[DFT (r2SCAN)] LaZn9In2 in R-3m: absorption cross section per unit volume of a small sphere in water from 400 to 700 nm = 8.2 μm²/μm³, absorption cross section per unit volume of a small sphere in water from 700 to 1350 nm = 2.1 μm²/μm³
[DFT (r2SCAN)] LiTlUS3 in Cmcm: valence band edge splitting ΔE_v between spin channels = 1.17 eV, CBM offset between the two spin channels = 0.88 eV
[r2SCAN+rVV10] LaBiSb in Cmcm: real part ε_1 of the complex permittivity for 633 nm light = 5.3, imaginary permittivity ε″ at 633 nm = 18
[DFT (r2SCAN)] BaMg2FeH8 in P-3m1: Ba-site V_zz = -5.16 ×10²¹ V/m², electric field gradient asymmetry η at the barium nucleus = 0.00, absolute value of eQV_zz/h at the barium nucleus = 29.5 MHz, position of the highest-frequency peak in the barium NQR spectrum = 14.7 MHz, Mg-site V_zz = -0.43 ×10²¹ V/m², electric field gradient asymmetry η at the magnesium nucleus = 0.00
[r2SCAN+rVV10] Tl3La2AcS6 in C2/m: hole effective mass perpendicular to the ab plane = 0.30 m0, hole mass along the a-axis = 0.59 m0, hole effective mass along [010] = 0.59 m0
[r2SCAN+rVV10] Nb3Te4Se2 in P3m1: occupation n_4d per Nb atom = 4.2, barycentre of the filled part of the Nb 4d band referenced to the Fermi energy = -2.47 eV, occupation n_5s per Te atom = 1.8, barycentre of the filled part of the Te 5s band referenced to the Fermi energy = -11.04 eV, occupation n_5p per Te atom = 4.1, barycentre of the filled part of the Te 5p band referenced to the Fermi energy = -2.67 eV
[DFT (r2SCAN)] CaCu5Ga7 in Imm2: DOS at the Fermi level = 0.27 per eV per atom
[DFT (r2SCAN)] Sr2IrGe in Amm2: DOS(E_F) (with SOC) = 0.50 per eV per atom
[DFT (r2SCAN)] Cu3InCr8S16 in R3m: ΔE_f = -0.93 eV/atom
[DFT (r2SCAN)] TiIrZn in Cmcm: real part ε_1 of the complex permittivity for 633 nm light = 7.5, imaginary permittivity ε″ at 633 nm = 18
[r2SCAN+rVV10 shifted to the HSE06 gap] Cs2Bi2PaS6 in C2/m: calculated onset energy in excess of the band gap E_g = 0.19 eV, optical absorption edge at 10 μm⁻¹ (direct transitions only) = 4.41 eV, direct absorption coefficient at 589 nm = 0.017 per μm, ideal PCE at 0.5 μm absorber thickness (direct transitions only) = 12.3 %
[DFT (r2SCAN)] Cs3Rb2ReO6 in C2/m: effective hole mass m_h parallel to [101] = 2.9 m0, effective hole mass m_h parallel to [10−1] = 12 m0, hole effective mass along [010] = 32 m0
[hybrid DFT (HSE06)] Eu2ScNbO7 in Imma: calculated energy band gap = 2.61 eV
[DFT (r2SCAN)] Zr3Ni3Sb4 in I-43d: average volume per atom = 18.8 A^3/atom; vs lab value: volume = 18.60 Å³/atom (295 K, diffraction)
[r2SCAN+rVV10] In5SnBi2 in Pbam: color coordinate L* = 92, a* = 0.00, CIELAB b* (+ yellow, − blue) = -1, C*_ab = 1
[hybrid DFT (HSE06)] YWN3 in C2/c: calculated energy band gap = 3.39 eV